DFT results

ScNi2In2 (P-3m1)
functional: r²SCAN
computed band gap: 0.00 eV

Ti9O2N4 (P-3c1)
functional: HSE
computed band gap: 0.00 eV

Ag16Cu8PtP7Se32 (P1)
functional: r²SCAN
computed band gap: 0.11 eV

Ti4FeSb2 (I4/mcm)
functional: r²SCAN
computed band gap: 0.00 eV

Ba2LaBiO6 (C2/m), start: r²SCAN
functional: GW (G0W0@r2SCAN)
computed band gap: 3.90 eV
observed: band gap 1.6 eV (optical absorption)

LiBi4Cu3W8O32 (P-1)
functional: HSE
computed band gap: 2.65 eV

HfSi29N40 (Pm)
functional: r²SCAN
computed band gap: 4.18 eV

PbGeS3 (P21/c)
functional: DD-RSH-CAM with spin-orbit coupling
computed band gap: 2.90 eV
observed: band gap 2.4 eV (monoclinic)

Li2PbGeS4 (I-42m)
functional: optB86b-vdW
computed band gap: 2.20 eV
observed: band gap 2.41 eV (tetragonal)

NaAlH4 (I41/a)
functional: HSE
computed band gap: 5.82 eV

TiSn15H64 (P1)
functional: DD-r2SCANH with spin-orbit coupling
computed band gap: 4.65 eV

LaSbS3 (P21/c)
functional: G0W0 with spin-orbit coupling
computed band gap: 2.71 eV

Ba2InSbTe5 (Pnma)
functional: HSE
computed band gap: 1.68 eV

Ba7SnTa16O48 (P-31m)
functional: r2SCANh
computed band gap: 4.86 eV

KSc4Te6 (Cmcm)
functional: r2SCAN+rVV10
computed band gap: 0.00 eV

Th5Ge3 (P63/mcm)
functional: r²SCAN
computed band gap: 0.00 eV

Ca3Ni4Si4 (I-43m)
functional: r²SCAN
computed band gap: 0.00 eV

K3GaO3 (C2/m)
functional: an optimally tuned hybrid with spin-orbit coupling
computed band gap: 5.73 eV

CoRh2Pb3 (Pmma)
functional: r²SCAN
computed band gap: 0.00 eV

YAgS2 (R3m)
functional: HSE
computed band gap: 2.72 eV

La7Ga16TaO36 (P1)
functional: HSE
computed band gap: 2.19 eV

GeSb2Se4 (R3m)
functional: HSE
computed band gap: 0.31 eV

Al2Se2S (Cc)
functional: HSE
computed band gap: 3.72 eV

YAgSe2 (P212121)
functional: HSE
computed band gap: 1.99 eV